According to DFT-PBE, monoclinic PdIr3SiGe3 (space group Pm) has a cell volume per atom of 15.8 Å³ per atom.
At the PET-OMat-S (machine-learned potential) level, tetragonal La3FeAl2O9 (space group P4/mmm) (under uniaxial strain of +2% in the [001] direction) shows a cell volume per atom of 11.3 Å³ per atom.
At the LAK level, cubic Sr2TiBiO6 (space group Fm-3m) shows a cell volume per atom of 14.3 Å³ per atom.
At the MACE-MPA-0 (machine-learned potential) level, BeHg3S3Te (space group Pmm2) shows a cell volume per atom of 22.0 Å³ per atom.
According to DFT-PBE, rutile WO2 (space group P42/mnm) has a cell volume per atom of 11.3 Å³ per atom. Experimentally, WO2 (P21/c) has a volume of 11.09 Å³/atom (diffraction).
According to DFT-r2SCAN, TaO2 (space group Pa-3) has a cell volume per atom of 10.7 Å³ per atom. In experiments on TaO2 (I41/a), the volume is 11.31 Å³/atom (diffraction).
At the PET-OMat-S (machine-learned potential) level, rhombohedral Na5Cl4Br (space group R-3m) ((11-20) biaxial strain, ε = +2.4%) shows a cell volume per atom of 24.8 Å³ per atom.
According to PET-OMat-S (machine-learned potential), tetragonal NiRu (space group P4/mmm) has a cell volume per atom of 12.3 Å³ per atom.